We ran DD-r²SCANH with spin-orbit coupling on CuKrBr in P4/nmm and found that its theoretical band gap Eg is 4.9 eV. We ran optB86b-vdW on zirconium monoiodide in R3̄m and found that its theoretical band gap Eg is 0.0 eV. When BaPbTi₂O₆ in Pmm2 is calculated with HSE06 hybrid DFT, the theoretical band gap Eg is 3.4 eV. We ran HSE06 hybrid DFT on Li₂OsO₅ in C2 and found that its theoretical band gap Eg is 2.8 eV. We ran r2SCAN meta-GGA on LiY₂Rh₃ in R3̄m and found that its theoretical band gap Eg is 0.0 eV. Measurements on LiBO2 (P21/c) find an optical gap of 7.56 eV (vacuum-UV transmission cutoff). We ran DD-r²SCANH on lithium metaborate in I4̄2d and found that its theoretical band gap Eg is 11.4 eV. We ran r2SCAN meta-GGA on Ca₂GdNbO₆ in P2₁ and found that its theoretical band gap Eg is 4.2 eV. We ran evGW0 on Sr₂(PO₄)I in P2₁/c and found that its theoretical band gap Eg is 7.1 eV. Experiment gives SbO2 (Pna21) a band gap of 3.26 eV (powder, UV-vis absorption at room temperature). When β-SbO2 in C2/c is calculated with HSE06 hybrid DFT, the theoretical band gap Eg is 3.5 eV. We ran r2SCAN meta-GGA on Li₂MgO₂ in I2₁2₁2₁ and found that its theoretical band gap Eg is 4.7 eV. We ran r2SCAN meta-GGA on Dy₂CrGeO₈ in I4̄m2 (remark: 4f levels left out) and found that its theoretical band gap Eg is 1.6 eV. When CsRh₂P₂ in I4/mmm is calculated with GGA-PBE, the theoretical band gap Eg is 0.0 eV.